[DFT (r2SCAN)] MnRhZn6 (space group P-6m2): Vzz at the Mn nucleus = 2.48 ×10²¹ V/m², quadrupole asymmetry parameter for manganese = 0.00, magnitude of CQ(Mn) = 19.8 MHz, highest-frequency Mn NQR line = 5.94 MHz, Vzz at the Rh nucleus = -1.62 ×10²¹ V/m², quadrupole asymmetry parameter for rhodium = 0.00
[DFT (r2SCAN)] Fe2Co2Al7 (space group C2/m): nearest-neighbour Fe–Al distance = 2.33 Å, nearest-neighbour Co–Al distance = 2.44 Å
[hybrid DFT (HSE06)] platinum dibromide (space group R-3m): calculated minimum vertical gap between the valence and conduction bands = 2.66 eV, calculated Eg (with SOC) = 2.43 eV, calculated smallest direct gap including spin–orbit coupling (SOC) = 2.43 eV
[r2SCAN shifted to the HSE06 gap] K2GeF4 (space group Cmcm): refractive index at 589 nm for light polarized along a = 1.53, refractive index along the b axis at 589 nm = 1.51, index of refraction along c at a wavelength of 589 nm = 1.80
[DFT (r2SCAN)] Ti2V2In (space group I4/mmm): Im ε_inter at ħω = 0.5 eV = 26, Im ε_inter at ħω = 0.75 eV = 29, Im ε_inter at ħω = 1 eV = 34, Im ε_inter at ħω = 1.25 eV = 33, Im ε_inter at ħω = 1.5 eV = 31, Im ε_inter at ħω = 2 eV = 24
[r2SCAN+U] NaCr(CO3)(SO4) (space group P21): Vzz at the Na nucleus = 1.26 ×10²¹ V/m², quadrupole asymmetry parameter for sodium = 0.89, magnitude of CQ(Na) = 3.16 MHz, highest-frequency Na NQR line = 1.78 MHz, Vzz at the Cr nucleus = -2.75 ×10²¹ V/m², quadrupole asymmetry parameter for chromium = 0.50
[DFT (r2SCAN)] B2 SmRh: nearest-neighbour Sm–Rh distance = 3.01 Å
[r2SCAN+rVV10] TlSrBr3 (space group P21/m): ΔE(VB1–VB2) = 0.03 eV
[DFT (r2SCAN)] La3Rh2Ga2 (space group Pbcm): number of electrons in occupied 5d states per La atom = 2.1, normalized first moment of the occupied La 5d projected density of states about EF = -2.09 eV, number of electrons in occupied 4f states per La atom = 0.2, normalized first moment of the occupied La 4f projected density of states about EF = -1.61 eV, number of electrons in occupied 4d states per Rh atom = 8.3, normalized first moment of the occupied Rh 4d projected density of states about EF = -2.47 eV
[DFT (r2SCAN)] Ta2SeS2 (space group P21/m): bare intraband plasma frequency ħω_p = 2.05 eV, lowest bare plasma energy over all polarisations = 0.73 eV, lowest plasmon energy ħω_pl = 22.40 eV, solar absorptance αs (opaque) = 61 %, visible transmittance T_vis at a film thickness of 10 nm = 46 %, width of the hyperbolic region = 0.00 eV
[DFT (r2SCAN)] Sr3In2Al (space group Pnma): mean Sr Bader volume = 24.5 Å3, mean In Bader volume = 54.5 Å3, mean Al Bader volume = 31.4 Å3
[r2SCAN+rVV10] MgSiSe3 (space group P21/c): ΔE(VB1–VB2) = 0.09 eV
[r2SCAN+rVV10] SiP4H8 (space group P21/c): stiffness coefficient c11 = 11.5 GPa, stiffness coefficient c12 = 5.0 GPa, stiffness coefficient c13 = 4.8 GPa, stiffness coefficient c22 = 14.1 GPa, stiffness coefficient c23 = 5.3 GPa, stiffness coefficient c33 = 11.0 GPa
[DFT (r2SCAN)] Ba2PmBiO6 (space group C2/m): nearest-neighbour Bi–O distance = 2.11 Å, nearest-neighbour Pm–O distance = 2.31 Å, nearest-neighbour Ba–O distance = 2.72 Å
[r2SCAN+U] PuH2CP2O6 (space group C2/m): volume per atom = 12 A^3/atom [experiment: volume 12.05 Å³/atom (100 K, diffraction)]
[DFT (r2SCAN)] K4RuO4 (space group I4/m): average spin moment per Ru atom including induced moments = 2 μB